Formula, Symmetry, Case, Method, Remark, Electron affinity [eV], observed
K2S2O5, "P2_1/m, monoclinic", "(010) surface plane, 12.3 Å thick film", DFT-r2SCAN, -, 2.25, -
barium zinc selenide (BaZnSe2), "Pnma, orthorhombic", "(001) surface plane, 7.6 Å thick film", DFT-PBEsol, -, 3.10, -
CdTe (cadmium(II) telluride), "Pbca, orthorhombic", "(010) surface plane, 9.2 Å thick film", DFT-HSE06, -, 3.53, CdTe (F-43m): electron affinity 4.28 eV
BaNb2O6 (barium metaniobate), "Pbam, orthorhombic", "(100) surface plane, 9.1 Å thick film", DFT-HSE06, -, 3.04, -
Ba2CaB2S6, C2/m, "(100) surface, 14.9 Å film", DFT (LDA), -, 2.61, -
SiTe2 (silicon ditelluride), -, 2D sheet, TM, -, 3.61, -
LaAl3O6, C2/c, "(001) surface, 10.9 Å film", DFT-r2SCAN, -, 1.94, -
silver cadmium indium sulfide (AgCdInS3), "Cm, monoclinic", "(010) surface plane, 4.1 Å thick film", EV93, -, 3.43, -
TiMn2S6, -, "neutral S vacancy (next to 3 Mn) in a sheet, 27-atom cell", HISS, doubtful, 6.11, -
cesium potassium gold arsenide (Cs3K2AuAs2), "R-3m, rhombohedral", "(11-20) surface plane, 8.9 Å thick film", DFT-PBEsol, -, 2.15, -
strontium rhodium oxide (SrRh2O6), "P-31m, trigonal", "(11-20) surface plane, 10.4 Å thick film", DFT-HSE06, "doubtful: the cells may be in different spin or electronic states, so their differences needn't come from the stated change", 5.60, -
AlBN2, "P-4m2, tetragonal", "(100) surface plane, 12.6 Å thick film", DFT-HSE06, -, 2.77, -
Te2As2Se, "R-3m, rhombohedral", "2D sheet, 2-layer slab", rVV10, -, 4.52, -
Hg2MgSSe2, "Cmc2_1, orthorhombic", "(010) surface plane, 10.9 Å thick film", DFT-HSE06, -, 4.38, -
cobalt iodide (CoI3), "C2/m, monoclinic", "2D sheet, 1 monolayer", revTPSS, -, 4.53, -
MgTe (magnesium telluride), -, "slab model of the (010) surface, thickness ~14 Å, Se replacing the outermost Te atoms", DFT-r2SCAN, -, 3.23, -
Sn2PtS6, C2/m, "sheet, 2 layers", r²SCAN+rVV10, -, 4.91, -
SrZnO2 (strontium zincate), "P3_121, trigonal", "(10-10) surface plane, 6.5 Å thick film", DFT (LDA), -, 1.84, -
SiS (silicon(II) sulfide), "Cmc2_1, orthorhombic", "2D sheet, 2-layer slab", rVV10, -, 4.77, -
rubidium thallium iodide (RbTlI2), "R-3m, rhombohedral", "(10-10) surface plane, 8.7 Å thick film", N12-SX, -, 2.28, -
Zn2HgS2Te, "Imm2, orthorhombic", "(100) surface plane, 8.0 Å thick film", DFT-r2SCAN, -, 3.84, -
Cs4KH5, R-3m, "(11-20) surface, 6.5 Å film", DFT-PBEsol, -, 1.15, -
Na6OTe2, "P-3m1, trigonal", "(10-10) surface plane, 5.9 Å thick film", r²SCAN+D4, -, 3.43, -
KAsF6 (potassium hexafluoroarsenate(V)), "C2/m, monoclinic", "(010) surface plane, 15.4 Å thick film", DFT-r2SCAN, -, 3.41, -
lithium calcium silver arsenide (Li2CaAg2As2), "R-3m, rhombohedral", "(10-11) surface plane, 11.2 Å thick film", DFT-HSE06, -, 3.09, -
ordered InP0.8Sb0.2, -, "slab model of the (010) surface, slab thickness ca. 11 Å, Miller indices {110} in the underlying cubic lattice, As substitution at the outermost P positions", DFT (LDA), -, 4.35, -
lutetium copper silicide (LuCuSi), "P6_3/mmc, hexagonal", "(11-20) surface plane, 4.1 Å thick film", DFT-PBEsol, -, 3.97, -
Zn2OS, "I-42d, tetragonal", "(110) surface plane, 3.5 Å thick film", HSE12, -, 2.97, -
CsBH4, F-43m, "(110) surface, 12.8 Å film", HISS, -, 0.84, -
SnGeTe2, Cm, "(010) surface, 10.7 Å film", optPBE-vdW, -, 4.30, -
LiMgInO3, Imm2, "(010) surface, 6.4 Å film", DFT-PBEsol, -, 3.21, -
InS, R-3m, "sheet, 2 layers", r²SCAN+D3(BJ)-ATM+SOC, -, 4.58, -